ordered InSbTe0.5S2.5 (space group Cm) | r2SCAN+D3(BJ)-ATM | energy of formation -0.5 eV per atom
Sr2AgB2S6 (space group C2/m) | GGA-PBEsol | energy of formation -1.0 eV per atom
NbNi3 (space group P63/mmc) | DFT-LDA (remark: doubtful: it includes the strain energy of another functional's geometry) | energy of formation -0.3 eV per atom [measured: NbNi3 (Pmmn): formation enthalpy = -127.2 kJ/mol (powder, calorimetry)]
CdZn6Te7 (space group R3m) | BLYP (remark: doubtful: it includes the strain energy of another functional's geometry) | energy of formation -0.4 eV per atom
RhAuIn4 (space group P4/mmm) | BEEF-vdW (remark: doubtful: it includes the strain energy of another functional's geometry) | energy of formation -0.2 eV per atom
BaAgCrTe3 (space group P21/m) | GGA-PBEsol | energy of formation -0.6 eV per atom
ordered In0.5Al0.5S (space group P-1) | GGA-PBEsol | energy of formation -0.8 eV per atom
ordered AgAl0.5Ga0.5ClBr3 (space group P1) | HSE06 hybrid DFT | energy of formation -1.1 eV per atom
NaLi2AgI4 (space group I-42m) | SG4 (remark: doubtful: it includes the strain energy of another functional's geometry) | energy of formation -1.0 eV per atom
InAl3GaBP6 (space group Cm) | HSE06 hybrid DFT | energy of formation -0.4 eV per atom
RbKS (space group Pnma) | r2SCAN+D4+SOC (remark: doubtful: it includes the strain energy of another functional's geometry) | energy of formation -1.3 eV per atom
Mg6PtAg2 (space group P-3m1) | GGA-PBEsol | energy of formation -0.3 eV per atom
RaMg2S3 (space group Immm) | HSE06 hybrid DFT | energy of formation -1.8 eV per atom
YErNi6Si4 (space group P6/mmm) | r2SCAN meta-GGA (remark: not the ground state; doubtful) | energy of formation -0.7 eV per atom
Y3CuZn2 (space group P4/mmm) | HSE06 hybrid DFT (remark: doubtful: it includes the strain energy of another functional's geometry) | energy of formation -0.3 eV per atom
FePtPdNi (space group I-4m2) | PET-OMat-S (machine-learned potential) | energy of formation -0.1 eV per atom
Mg3Ge2 (space group P43212) | MACE-MPA-0 (machine-learned potential) (remark: doubtful: it relaxed to a cell whose proportions differ from the given one's by over 8%) | energy of formation -0.1 eV per atom
Ti4RhPd (space group P4/mmm) | HSE06 hybrid DFT (remark: doubtful: it includes the strain energy of another functional's geometry) | energy of formation -0.6 eV per atom
Sc6BiO12 (space group R-3) | GGA-PBEsol | energy of formation -3.0 eV per atom
Sr2LaTaO6 (space group C2/m) | MS0 | energy of formation -3.3 eV per atom
LaYAgCu (space group P4mm) | SevenNet-l3i5 (machine-learned potential) | energy of formation -0.3 eV per atom
Ag3Zn6Ga2BO12 (space group I222) | MACE-MPA-0 (machine-learned potential) | energy of formation -1.5 eV per atom
Ga2AlAs3 (space group Cc) | r2SCAN+D3(BJ)+SOC (remark: doubtful: it includes the strain energy of another functional's geometry) | energy of formation -0.5 eV per atom
SrIn2N2 (space group P63/mmc) | GGA-PBEsol | energy of formation -0.4 eV per atom
Zr3SiO (space group Cmcm) | SevenNet-0 (machine-learned potential) | energy of formation -1.5 eV per atom
beta-Li3TaO4 (space group C2/c) | r2SCAN+D3(BJ)-ATM | energy of formation -2.7 eV per atom
Ag2CuAl4 (space group Imm2) | HSE06 hybrid DFT (remark: doubtful: it includes the strain energy of another functional's geometry) | energy of formation 0.0 eV per atom
WAs (space group I41md) | MACE-MPA-0 (machine-learned potential) | energy of formation 0.2 eV per atom
Y3Au2Ge4 (space group C2/m) | r2SCAN meta-GGA | energy of formation -0.8 eV per atom
LaYAg2 (space group P4/mmm) | HSE06 hybrid DFT (remark: doubtful: it includes the strain energy of another functional's geometry) | energy of formation -0.3 eV per atom
W4NbMoGe4Si8 (space group Amm2) | WC (remark: doubtful: it includes the strain energy of another functional's geometry) | energy of formation -0.3 eV per atom
BaAs2P (space group C2/m) | SCAN (remark: doubtful: it includes the strain energy of another functional's geometry) | energy of formation -0.8 eV per atom